| compound | symmetry | case | method | calculated lowest direct band-gap energy E_dir [eV] | experiment |
|---|---|---|---|---|---|
| monoclinic O₇ScSi₂Y | No. 5 | +2.4% isotropic strain within the (001) plane | HSE03 | 6.214 | - |
| BaAl2HfO6 | R32 | - | GGA-PBEsol | 3.249 | - |
| cubic AlO₆Pb₂Ta | No. 225 | in the Ba₂AlTaO₆ lattice | r²SCAN+rVV10 | 3.172 | - |
| diamond (carbon) | - | - | GW (G0W0 from PBE) | 7.442 | smallest direct gap = 7.3 eV (diamond, Γ25'v to Γ15c) |
| monoclinic Ge₂N₄Sn | No. 6 | - | HSE06@PBE | 2.394 | - |
| orthorhombic AuO₆ScZr₂ | No. 25 | - | GW (G0W0 from PBE) | 3.027 | - |
| trigonal ordered In₀.₅Ga₀.₅P | No. 156 | ε = +3% along [112̄0], all other strain components zero | GW (G0W0 from PBE) | 1.106 | unstrained In0.5Ga0.5P (alloy, F-43m): band gap = 1.9 eV (295 K) |
| cubic caesium tin iodide | No. 221 | -0.8% isotropic strain within the (111) plane | B3PW91 | 1.099 | - |